Computed values

crystal & space group & system & theory & remark & result & measured \\
\hline
orthorhombic WVAs$_2$ & Pmc2$_1$, #26 & - & DFT (r2SCAN) & - & theoretical band gap 0.00 eV & - \\
triclinic C$_8$H$_7$BrO$_2$Ru & P$\bar{1}$, #2 & at 4 GPa & HSE06+D3(BJ) & - & theoretical band gap 3.76 eV & - \\
monoclinic HgZn$_2$P$_6$F$_6$ & C2/m, #12 & - & rVV10 & - & shear modulus (Hill average) 23.90 GPa; Young's modulus (Hill average) 61.39 GPa; Poisson's ratio (Hill average) 0.284 & - \\
BiSeBr & P21/m & - & HSE06+D3 & - & theoretical band gap 1.85 eV & BiSeBr (Pnma): band gap 1.5 eV (experimental value quoted from Springer Materials) \\
cubic TiO$_2$ & Fd$\bar{3}$m, #227 & - & hybrid DFT (HSE06) & - & theoretical band gap 4.86 eV & TiO2 (phase not stated): band gap 3.0 eV (298 K) \\
tetragonal ordered Si$_{0.5}$Ge$_{0.5}$S$_2$ & I$\bar{4}$, #82 & (100)-plane biaxial strain: -3%, cell clamped out of plane & hybrid DFT (HSE06) & - & mean distance to the nearest neighbour 2.133 Å; shortest distance from Si to its first shell of neighbours 2.115 Å; longest distance from Si to its first shell of neighbours 2.120 Å & - \\
cubic CuSr$_2$Sb & Fm$\bar{3}$m, #225 & - & DFT (r2SCAN) & - & mean electron effective mass 0.18 m_e & - \\
rhombohedral Li$_2$RbAsCl$_6$ & R$\bar{3}$, #148 & - & mBEEF & - & theoretical smallest direct gap 4.041 eV & - \\
tetragonal In$_4$AgTa$_5$ & P4/mmm, #123 & at 4 GPa & DFT (r2SCAN) & - & volume 18.5 Å³/atom & - \\
hexagonal In$_5$PdY$_3$ & P$\bar{6}$2m, #189 & - & hybrid DFT (HSE06) & without LO-TO splitting & highest zone-center phonon frequency 170 cm-1 & - \\
chalcopyrite GaLiSe$_2$ & - & - & PET-MAD-S 1.6+D3(BJ) (machine-learned potential) & - & formation energy -1.07 eV/atom & - \\
tetragonal CoUPbBaO$_6$ & I$\bar{4}$m2, #119 & - & SevenNet-0 (machine-learned potential) & - & volume 14.7 Å³/atom & - \\
Hf3Si3N8 & C2 & - & GW (G₀W₀@r2SCAN) & - & theoretical band gap 2.91 eV & - \\
monoclinic InPt$_2$Ca$_2$ & C2/c, #15 & biaxial ε$_∥$ = +0.5%, (100) plane & hybrid DFT (HSE06) & - & theoretical band gap 0.00 eV & - \\
Ti4MgSiC2 & P-6m2 & - & PET-OMAD-S (machine-learned potential) & - & volume 13.8 Å³/atom & - \\
TiNiGe & P-6m2 & - & DFT (LDA) & - & volume 13.1 Å³/atom & - \\
tetragonal SnPbSe$_2$ & P4/mmm, #123 & - & rev-vdW-DF2 & - & volume 29.6 Å³/atom & - \\
monoclinic UCs$_2$O$_2$Cl$_4$ & C2/m, #12 & (010)-plane biaxial strain: +4.5%, cell clamped out of plane & M05 & - & theoretical band gap 5.05 eV & - \\
TiV3In2C2 & P3m1 & - & DFT (r2SCAN) & - & formation energy -0.55 eV/atom & - \\
cubic K$_3$SbO$_4$ & P$\bar{4}$3n, #218 & biaxial ε$_∥$ = -4.5%, (001) plane & PET-OMat-S (machine-learned potential) & - & volume 20.1 Å³/atom & - \\
TiAlB4 & P6/mmm & -1.5% biaxial strain in the (11-20) plane & MS2 & - & density of states within about 0.4 eV of the Fermi level 0.197 states/eV per atom & - \\
tetragonal Ga$_2$PtMn & P4/mmm, #123 & - & MACE-MPA-0 (machine-learned potential) & not the ground state; without LO-TO splitting & highest zone-center phonon frequency 188 cm-1 & - \\
cubic Sc$_2$GeS$_4$ & Fd$\bar{3}$m, #227 & - & DFT-PBEsol & - & volume 21.8 Å³/atom & - \\
orthorhombic C$_{10}$H$_4$F$_2$O$_2$S & Pnma, #62 & - & PET-OMAD-S+D3(BJ) (machine-learned potential) & - & volume 10.8 Å³/atom & volume 11.22 Å³/atom (120 K, diffraction) \\
monoclinic C$_5$FeS$_5$ & C2/c, #15 & - & r2SCAN+rVV10 & - & theoretical smallest direct gap 2.239 eV & - \\
rhombohedral ordered Cd$_{0.75}$Zn$_{0.25}$S & R$\bar{3}$m, #166 & - & GW (G₀W₀@r2SCAN) & - & theoretical smallest direct gap 1.105 eV; median energy of the optical transitions 5.581 eV & - \\
orthorhombic PdAg$_2$Se$_2$ & Cmc2$_1$, #36 & - & OFR2 & - & formation energy -0.18 eV/atom & - \\
ZnWO4 & P2/c & -1% biaxial strain in the (010) plane & DFT-PBEsol & doubtful & hole mass (harmonic mean over directions) 1.026 m_e & - \\
monoclinic Zr$_2$S$_3$ & C2/m, #12 & -2.25% strain applied along the [100] axis & DFT-PBEsol & - & volume 19.5 Å³/atom & - \\
CdZn4S2Se3 & Imm2 & -3% biaxial strain in the (100) plane & DFT-PBEsol & - & mean electron effective mass 0.12 m_e & - \\
monoclinic C$_6$H$_8$N$_2$Se$_2$ & P2$_1$/c, #14 & - & rVV10 & - & volume 11.4 Å³/atom & - \\
tetragonal Hf$_3$Ge$_2$ & P4/mbm, #127 & - & hybrid DFT (HSE06) & - & volume 18.8 Å³/atom & - \\